DFT results

| Formula | Space group | System | experiment | Theory | Remark | Result |
|---|---|---|---|---|---|---|
| ordered Cs1.5Rb0.5Se | P-4m2, No. 115 | - | - | DFT-r2SCAN | - | directionally averaged hole effective mass (harmonic mean) 2.145 m_e |
| LiBa4Nb3O12 | Im-3m | - | LiBa4Nb3O12 (P63mc): volume 13.91 Å³/atom (diffraction) | DFT-r2SCAN | - | volume 13.9 Å3/atom |
| CdSb2 | P-3m1, No. 164 | - | - | DFT-HSE06 | - | calculated bandgap 0.00 eV |
| BaNbP2 | R-3m, No. 166 | - | - | DFT-r2SCAN | - | volume 22.6 Å3/atom |
| MnB4 (manganese tetraboride) | Pnnm, No. 58 | under uniaxial strain of +2.25% in the [100] direction | - | vdW-DF2 | - | electronic density of states near the Fermi level (within about 0.2 eV) 0.185 states/eV per atom; spin polarization near EF -21.22 %; largest local magnetic moment (spin contribution) 0.531 μB |
| ordered LiIn0.5Ga0.5S0.5Se1.5 | P1, No. 1 | - | - | PET-OMat-S (machine-learned potential) | - | Voigt–Reuss–Hill shear modulus 17.01 GPa; Young's modulus E in the Hill approximation 43.83 GPa; Poisson's ratio (Voigt–Reuss–Hill average) 0.288; longitudinal acoustic velocity (polycrystalline average) 3.807 km s⁻¹; transverse elastic wave velocity in the polycrystal 2.076 km s⁻¹; ΘD (elastic) 237.1 K |
| YAgSi | P63/mmc | - | - | PET-OMat-S (machine-learned potential) | - | B0 85 GPa |
| Zr3Ti2VNi2 | C2, No. 5 | - | - | DFT-PBEsol | - | electronic density of states near the Fermi level (within about 0.2 eV) 1.265 states/eV per atom |
| Au2CuZrTe4 | I-42m, No. 121 | - | - | vdW-DF2 | - | electronic density of states near the Fermi level (within about 0.2 eV) 0.824 states/eV per atom |
| B2 W0.5Mo0.5 | - | under biaxial strain of +2% in the (001) plane | - | TPSS | - | electronic density of states near the Fermi level (within about 0.2 eV) 0.538 states/eV per atom; average vF 6.124 10⁵ m/s; strain-induced change in total energy 21.63 meV/atom; average of the two in-plane principal stresses (tension taken as positive) 10.97 GPa |
| S | P3221 | - | - | DFT-r2SCAN | - | electron effective mass m* 0.87 m_e |
| W2VS3Se3 | Cm, No. 8 | - | - | PBEsol+DMFT | - | largest screened d-shell local moment in the paramagnetic phase 0.364 μB; largest instantaneous d-shell moment m_inst 1.823 μB; QP mass enhancement 1.242 |
| CdN3 | P2_1/c, No. 14 | under 12 GPa | - | HSE06+D3 | - | calculated lowest direct band-gap energy E_dir 1.054 eV |
| IrSi2 | Fm-3m, No. 225 | - | - | WC | - | C44 35.27 GPa; Poisson's ratio (Voigt–Reuss–Hill average) 0.440; longitudinal acoustic velocity (polycrystalline average) 4.988 km s⁻¹; transverse elastic wave velocity in the polycrystal 1.639 km s⁻¹; ΘD (elastic) 223.5 K |
| FeS | P63/mmc | - | FeS (hexagonal): density 4740 kg/m³ (298 K) | DFT-r2SCAN | doubtful: a missing or small moment may come from starting with too little spin, or none | density 5.972 g cm⁻³; mean nearest-neighbour distance 2.306 Å; length of lattice vector a 3.333 Å; unit cell dimension c 5.081 Å; mean distance between the iron site and the 6 closest atoms 2.306 Å |
| Ga4Y3N7 | R3m, No. 160 | - | - | PET-OMAD-S (machine-learned potential) | - | B0 134 GPa |
| HfZrSeO5 | Pm | - | - | vdW-DF-C09 | - | calculated lowest direct band-gap energy E_dir 1.132 eV |
| Ti3Ni4Ge2Si2 | Immm, No. 71 | - | - | SevenNet-0 (machine-learned potential) | - | ΔHf -0.76 eV/atom |
| ordered Cs0.5K0.5IO3 | Pm, No. 6 | under biaxial strain of -0.75% in the (001) plane | - | DFT-r2SCAN | - | electron effective mass m* 0.53 m_e |
| LaHgGa2Al4 | P4/mmm | - | - | DFT-r2SCAN | - | C33 142.4 GPa; C44 58.14 GPa; Poisson's ratio (Voigt–Reuss–Hill average) 0.281; longitudinal acoustic velocity (polycrystalline average) 4.641 km s⁻¹; transverse elastic wave velocity in the polycrystal 2.562 km s⁻¹; ΘD (elastic) 310.0 K |
| phi-AgIn2 | I4/mcm | -0.75% uniaxial strain along [001] | - | DFT (LDA) | doubtful: the k-mesh, or the interpolation on it, may be too coarse | strain-induced change in total energy 0.301 meV/atom; uniaxial stress σ (positive in tension) -0.349 GPa |
| ScSb3Se4Te2 | - | 2D sheet, +3% in-plane uniaxial strain perpendicular to the shortest lattice vector, other dimensions fixed | - | MACE-MPA-0+D3(BJ) (machine-learned potential) | - | strain-induced change in total energy 4.567 meV/atom; uniaxial stress (tension positive) 1.662 N/m |
| InSb3S2Te4 | Pm, No. 6 | - | - | HSE06+D3 | - | volume 30.2 Å3/atom |
| ordered AgZnAl0.5Ga0.5Se3 | P1, No. 1 | under uniaxial strain of -1.5% in the [010] direction | - | r2SCAN+D3(BJ) | - | calculated bandgap 0.85 eV |